Computed values

Calculations on ordered Ga0.8Al0.2P0.8Sb0.2 (#44) ((001)-plane biaxial strain: -1%) with HSE06 yield a calculated band gap of 1.27 eV.
With HSE06, we obtain for Zn2MgSSe2 (#8) (in the unit cell of CdZn2SSe2) a calculated band gap of 2.80 eV.
With r²SCAN+SOC, we obtain for CaMg6Y (P-6m2) a calculated band gap of 0.00 eV.
With HSE06, we obtain for CdNa2SiSe2Te2 (#5) a calculated band gap of 1.91 eV.
Calculations on Hf2TaSe3Te3 (P3m1) (-3% biaxial strain in the (0001) plane) with LDA yield a calculated band gap of 0.00 eV.
Calculations on SrNiCuSi (P-6m2) with r2SCAN yield a calculated band gap of 0.00 eV.
Calculations on Ti2WTaC4 (#156) (in the unit cell of TaWMo2C4) with PBEsol yield a calculated band gap of 0.00 eV.
With PBEsol, we obtain for PtCu2Ni (#123) (in the unit cell of NiCu2In) a calculated band gap of 0.00 eV.
In experiments on Ni (Fm-3m), the band gap is 0 eV (a metal, no gap). Calculations on hcp Ni (#194) with HSE06 (remark: doubtful: the cell isn't fully relaxed) yield a calculated band gap of 0.00 eV.
Calculations on MoCs2OF5 (#107) with HSE06 yield a calculated band gap of 3.34 eV.
Calculations on AlGaScN3 (#44) (uniaxially strained by -1.5% along [010]) with revPBE0 yield a calculated band gap of 3.69 eV.
Calculations on Zn2NiCoZr2Sc2 (#107) (under 8 GPa) with HSE06 yield a calculated band gap of 0.00 eV.
Calculations on AuRb2H5 (#107) with PBEsol yield a calculated band gap of 1.62 eV.
With HSE06, we obtain for ZnNbCu4 (F-43m) a calculated band gap of 0.00 eV.
Calculations on AlRh (#10) with HSE06 yield a calculated band gap of 0.00 eV.
Calculations on TiGa4O8 (#12) with HSEsol yield a calculated band gap of 4.37 eV.
With r²SCAN-L, we obtain for In5N4P (#160) (uniaxially strained by -1.5% along [0001]) a calculated band gap of 0.00 eV.
With r2SCAN, we obtain for ordered Cd0.2Hg0.8S0.2Te0.8 (#44) a calculated band gap of 0.00 eV.
Calculations on Ag4Sn2S2Te3Se (P1) with HSE06 yield a calculated band gap of 0.65 eV.
Calculations on Al2TeSe4 (#87) with HSE06 yield a calculated band gap of 2.23 eV.
Calculations on CuRuAl2 (#225) with HSE06 yield a calculated band gap of 0.00 eV.
Calculations on ScLiK2I2Br4 (#87) ((110)-plane biaxial strain: +1.5%) with DD-r²SCANH yield a calculated band gap of 5.50 eV.
With rVV10, we obtain for ordered In0.75Ga0.25Se0.5S0.5 (#160) (under 3 GPa) a calculated band gap of 0.38 eV.
Calculations on CoHfSrAs2 (#119) with vdW-DF2 yield a calculated band gap of 0.00 eV.